When ZrPtS4 [P2/m] (-2% uniaxial strain along [010]) is calculated with PBE+D3(BJ), the atomic volume is 19.5 A^3/atom.
When InGa4BN6 [P3m1] is calculated with MACE-MPA-0 (machine-learned potential), the atomic volume is 11.3 A^3/atom.
When ZrWO5 [I4mm] (pressurized to 6 GPa) is calculated with DFT (PBE), the atomic volume is 18.7 A^3/atom.
When ZrTiO4 [Cmmm] (-1.6% biaxial strain in the (100) plane) is calculated with DFT (PBEsol), the atomic volume is 11.3 A^3/atom.
When NbMo [Cmmm] is calculated with DFT (PBE), the atomic volume is 16.8 A^3/atom.
We ran MACE-MPA-0+D3(BJ) (machine-learned potential) on SrPbZr2O6 [Pmm2] (-2.4% uniaxial deformation along [010]) and found that its atomic volume is 14.7 A^3/atom.
When Hg3Sn [C2/m] is calculated with DFT (PBEsol), the atomic volume is 25.1 A^3/atom.
When ordered HgTe0.75Se0.25 [P-43m] (+1.6% uniaxial deformation along [110]) is calculated with PET-OMAD-S (machine-learned potential), the atomic volume is 33.2 A^3/atom.
We ran PBE+D3(BJ) on VWS3Se [P3m1] and found that its atomic volume is 17.5 A^3/atom.
We ran DFT (r2SCAN) on CdHgZnSe3 [Cm] and found that its atomic volume is 26.9 A^3/atom.
We ran CHGNet 0.3.0 (machine-learned potential) on In3GaP4 [P-43m] and found that its atomic volume is 24.5 A^3/atom.
When Ba2SnTiO6 [Fm-3m] is calculated with SevenNet-l3i5+D3(BJ) (machine-learned potential), the atomic volume is 13.6 A^3/atom.
When ordered Hf0.5Zr0.5C [R-3m] is calculated with PET-OMAD-S (machine-learned potential), the atomic volume is 12.5 A^3/atom.
When ordered Sn0.125Si0.875 [P-43m] is calculated with PET-OMat-S (machine-learned potential), the atomic volume is 22.0 A^3/atom.
When Ga6N3P2As [P3m1] is calculated with PET-OMat-S (machine-learned potential), the atomic volume is 16.5 A^3/atom.
We ran DFT (PBEsol) on CuAsF4 [Cmmm] (pressurized to 12 GPa) and found that its atomic volume is 11.8 A^3/atom.
When VNb3P4 [Pmm2] is calculated with PET-OMat-S (machine-learned potential), the atomic volume is 15.6 A^3/atom.
We ran rigid-ion Morse (force field) on ordered Ba0.75Sr0.25O [Pm-3m] (+4.5% uniaxial deformation along [001]) and found that its atomic volume is 20.6 A^3/atom.
When Co2Pd3Si10 [I4/mmm] (ε_biax = +1.6% in the (001) plane) is calculated with MACE-MPA-0 (machine-learned potential), the atomic volume is 15.1 A^3/atom.
When ordered Sn1.5Ge0.5SiN4 [Pm] (ε_biax = -2.4% in the (001) plane) is calculated with PET-MAD-S 1.6 (machine-learned potential), the atomic volume is 13.0 A^3/atom.
We ran SevenNet-l3i5 (machine-learned potential) on Li2Zn2GaSb [Pm] (-1.2% biaxial strain in the (001) plane) and found that its atomic volume is 18.4 A^3/atom.
In experiments on unstrained LiPd (P-6m2), the volume is 13.76 Å³/atom (diffraction). When LiPd [P-6m2] (ε_biax = -1.5% in the (10-10) plane) is calculated with DFT (PBEsol), the atomic volume is 13.2 A^3/atom.
When ordered GaP0.6As0.4 [R3m] (+1% uniaxial deformation along [0001]) is calculated with GFN1-xTB (tight binding), the atomic volume is 23.2 A^3/atom.
When TiNiCu2Al8 [P422] is calculated with SevenNet-0 (machine-learned potential) (remark: doubtful: it relaxed to a cell whose proportions differ from the given one's by over 8%), the atomic volume is 15.4 A^3/atom.